At the GGA-PBE level, SnGe2Se3 (space group C2/m) (at 3 GPa) shows a longest Ge bond length in the first coordination shell of 2.859 Å and a volume change of -5.071 %.
At the GGA-PBE level, SnGe4SiN8 (space group C2/m) shows a conduction-band effective mass of 0.18 m_e.
At the SevenNet-0 (machine-learned potential) level, SnSiO4 (space group No. 9) shows a lowest optical phonon frequency at Γ (imaginary shown as negative) of 70.55 1/cm.
At the HSE level, a two-dimensional crystal of GaSbSe3 (remark: doubtful: the step to a band edge, which was taken from another method's bands, may not hold here) shows an ionization energy of 5.13 eV.
According to GGA-PBEsol, alpha-quartz SiO2 (space group P3221) (-4.5% biaxial strain in the (0001) plane) (remark: without LO-TO splitting) has a top zone-centre optical mode of 1131 1/cm. Experimentally, unstrained SiO2 (P3221) has a highest zone-centre phonon of 1157 cm⁻¹ (1.5 K, infrared reflectivity fit).
According to WC, alpha′-Ag3In has a volume of 17.9 Å3/atom. Experimentally, Ag3In (Pm-3m) has a volume of 17.79 Å³/atom (diffraction).
At the GGA-PBEsol level, Zn2GaAl3O8 (space group No. 166) (remark: doubtful) shows a harmonic average of the effective mass of holes over crystal directions of 0.849 m_e.
According to GGA-PBEsol, Mo3Ru3Co (space group No. 160) (+3% biaxial strain in the (0001) plane) has a computed band gap Eg of 0.00 eV.
According to GGA-PBE, Li2HfO3 (space group No. 15) has a computed direct gap Eg,dir of 4.491 eV.
At the PET-OMat-S (machine-learned potential) level, ScBa2BiO6 (space group P4/mmm) (+4.5% biaxial strain in the (001) plane, other dimensions held) shows an E_strain of 49.30 meV/atom and an avg. in-plane stress (+ = tension) of 10.01 GPa.
According to GGA-PBEsol, BaZnF4 (space group No. 166) (at 10 GPa) (remark: doubtful) has a unit-cell edge length c of 17.62 Å.
According to r²SCAN, GeSb2Se2Te2 (space group I-4m2) has a ΔHf of -0.04 eV per atom.
At the rev-vdW-DF2 level, GeF2 (space group No. 62) shows an E − E(P212121) of 12.73 meV/atom.
According to GGA-PBE, TaNbN2 (space group No. 187) has a ΔHf of -1.17 eV per atom.
According to HSE06@PBE, Mo2Se3Te (space group No. 156) (+2.4% biaxial strain in the (0001) plane) has a computed band gap Eg of 0.92 eV. In the lab, Mo2Se3Te (alloy, P63/mmc) shows an optical gap of 1.42 eV (1 layer, photoluminescence peak).
At the CHGNet 0.3.0 (machine-learned potential) level, Si2CGe (space group No. 8) (+1% biaxial strain in the (001) plane) (remark: doubtful: it relaxed to a cell whose proportions differ from the given one's by over 8%) shows a volume of 15.0 Å3/atom.
According to GGA-PBE, Mg3ZnO4 (space group No. 166) has a lowest optical phonon frequency at Γ (imaginary shown as negative) of 118.0 1/cm.
At the DFT-LDA level, Sr3Co2S5Cl2 (space group No. 139) (remark: doubtful) shows a D(E) averaged from about 0.4 eV below to about 0.4 eV above EF of 0.574 states/eV per atom.
According to GGA-PBE, Ca8ZnSnO10 (space group R-3m) has a ΔHf of -2.57 eV per atom.
According to PBE+D3(BJ), Hf3Nb2Te10 (space group No. 164) (on the lattice of Hf3V2Te10) has an average nearest-neighbor distance of 2.829 Å and an avg. NN distance at the Nb site (6 neighbors) of 2.803 Å.
According to SevenNet-l3i5 (machine-learned potential), Ce3ZrO8 (space group C2/m) has a lowest optical phonon frequency at Γ (imaginary shown as negative) of 37.85 1/cm.
At the GGA-PBEsol level, cubic Ag2O (remark: doubtful: the cell is unstable against strain in DFT) shows a C11 of 88.76 GPa, a C12 of 86.84 GPa and a C44 of -2.27 GPa.
According to r²SCAN, TaAl2 (space group Fm-3m) has a volume of 20.2 Å3/atom.
At the GGA-PBEsol level, L10 PtPd (-1% biaxial strain in the (001) plane) shows a volume of 14.7 Å3/atom.